Computed values

At the r²SCAN level, WSi3C4 (P3m1) (+1.5% biaxial strain in the (0001) plane) shows a density of electronic states g(E) within roughly 0.4 eV on either side of the Fermi level of 0.176 states/eV per atom, an elastic strain energy of 8.022 meV per atom and a mean biaxial stress (tension positive) of 7.615 GPa.

At the HSE06@PBE level, AlY2InN4 (P-4m2) (-1% uniaxial strain along [100]) shows a computed minimum direct energy gap of 1.823 eV.

According to PET-OMat-S (machine-learned potential), Cu3Au-type MnPt3 has a G_VRH of 74.17 GPa, a VRH Young's modulus of 196.8 GPa, a C11 of 254.7 GPa, a C12 of 156.4 GPa, a C44 of 97.70 GPa and a νH of 0.327.

According to r²SCAN, La2ScO2 (I4/mmm) (remark: doubtful: a missing or small moment may come from starting with too little spin, or none) has a density of electronic states g(E) within roughly 0.2 eV on either side of the Fermi level of 1.402 states/eV per atom.

According to GGA-PBEsol, HfMg14Li (Amm2) has a mass per unit volume of 2.473 g/cm3, a mean distance to the closest neighbouring atom of 3.084 Å, a unit-cell parameter a of 10.08 Å, a lattice parameter b of 6.395 Å, a lattice parameter c of 10.95 Å and a ⟨d⟩ from the Hf site to its 12 NNs of 3.124 Å.

At the r²SCAN level, CrIn2NaF6 (Fm-3m) shows a largest local spin magnetic moment μ_spin of 2.860 Bohr magnetons.

According to r2SCAN+D4, silver nitrite (Imm2) (+2.4% uniaxial strain along [100], other dimensions held) has a directionally averaged hole effective mass (harmonic mean) of 1.684 m₀, an elastic strain energy of 0.101 meV per atom and a tension-positive uniaxial stress of 0.738 GPa.

At the PET-OMAD-S (machine-learned potential) level, θ-alumina (C2/m) (-0.5% uniaxial strain along [010]) shows a volume of 9.4 Å^3/atom. As measured, unstrained Al2O3 (C2/m) has a volume of 9.37 Å³/atom (diffraction).